Calculated properties

Compound, Space group, Case, Theory, Remark, Highest phonon wavenumber at q = 0 (without LO–TO splitting) [1/cm], observed
AlB2-type ZrB2, P6/mmm, -, PET-OMAD-S (machine-learned potential), without LO-TO splitting, 740, -
hexagonal LiBC, "P6_3/mmc, hexagonal", pressurized to 12 GPa, DFT (PBEsol), without LO-TO splitting, 1243, "LiBC (hexagonal layered, P63/mmc) at ambient pressure: highest zone-centre phonon 1174 cm⁻¹ (powder, 300 K, infrared reflectivity with oscillator fit)"